First-principles data

| Compound | Space group | System | Theory | Remark | E_form [eV/atom] | observed |
|---|---|---|---|---|---|---|
| ZrSc2SrO6 | P4/mmm | - | DFT-PBEsol | - | -2.98 | - |
| Sr2HfSnO6 | C2/m | - | LAK | doubtful: it includes the strain energy of another functional's geometry | -3.18 | - |
| CuGaTe2 | R3m | - | rev-vdW-DF2 | - | 0.00 | CuGaTe2 (I-42d): formation enthalpy = -168.2 kJ/mol, or -0.4358 eV/atom |
| MoZr2TaB8 | Pmmm | - | DFT-PBE | doubtful: it includes the strain energy of another functional's geometry | -0.75 | - |
| InAlAsSb | R3m | - | DFT-PBE | - | -0.23 | - |
| MnYSi | P4/nmm | - | SevenNet-0 (machine-learned potential) | - | -0.61 | - |
| InAu2 | P6_3/mmc | - | DFT-PBE | doubtful: it includes the strain energy of another functional's geometry | -0.07 | - |
| ScCoSi | Pnma | - | DFT-PBE | - | -0.84 | - |
| Ga4SeS3 | P-3m1 | P-3m1 order with 17% unlike pairs | PET-OMat-S+D3(BJ) (machine-learned potential) | - | -0.67 | - |
| Ni3RuSi8 | Cmmm | - | DFT-PBE | - | -0.36 | - |
| Sr2Cu2CoO5 | C2 | - | PBE+U | - | -1.83 | - |
| CGeSi14 | P-42m | - | DFT-PBEsol | - | 0.08 | - |
| Ga2PbO4 | Cc | - | MACE-MPA-0 (machine-learned potential) | - | -1.83 | - |
| K2MgVF7 | Imma | - | PBE+U | - | -3.40 | - |
| SnZrPb2O6 | Amm2 | - | DFT-PBE | doubtful: it includes the strain energy of another functional's geometry | -1.90 | - |
| Co20Mn3P6 | Fm-3m | - | DFT-PBE | - | -0.29 | - |
| InGaSe2 | I222 | - | DFT-PBE | doubtful: it includes the strain energy of another functional's geometry | -0.43 | - |
| Zn6Cd2S7Se | P3m1 | - | PW91 | doubtful: it includes the strain energy of another functional's geometry | -0.74 | - |
| NbTiSi4 | Amm2 | - | DFT (LDA) | - | -0.58 | - |
| GeSiC2 | P-4m2 | - | DFT-PBEsol | - | 0.05 | - |
| Ge2SnN4 | P2_1/m | - | MACE-MPA-0 (machine-learned potential) | - | 0.02 | - |
| Cu2PtRh | P4/mmm | - | DFT-PBE | doubtful: it includes the strain energy of another functional's geometry | 0.07 | - |
| BiTlTeSe | C2/m | - | DFT-PBE | - | -0.37 | - |
| Mg2SSe | F-43m | - | PET-OMAD-S+D3(BJ) (machine-learned potential) | - | -1.33 | - |
| TiScIn2O6 | I4/m | - | DFT-PBE | - | -2.17 | - |
| CdPb2S2Se | P3m1 | - | DFT-PBE | - | -0.52 | - |
| NbNi4 | I4/m | - | DFT-r2SCAN | doubtful: it includes the strain energy of another functional's geometry | -0.15 | - |
| Ir6ZrCaSi4 | P6/mmm | - | DFT-PBE | - | -0.71 | - |
| TlHg3O2 | Pmma | - | SevenNet-0 (machine-learned potential) | doubtful: it includes the strain energy of another functional's geometry | -0.08 | - |
| L12 PdAu3 | Pm-3m | - | DFT-PBEsol | - | -0.07 | PdAu3 (alloy, Fm-3m): formation enthalpy = -0.082 eV/atom (298 K, direct reaction calorimetry) |
| W3ReS8 | P-6m2 | - | optB86b-vdW | doubtful: it includes the strain energy of another functional's geometry | -0.84 | - |
| WP | P-6m2 | - | DFT-r2SCAN | - | -0.41 | - |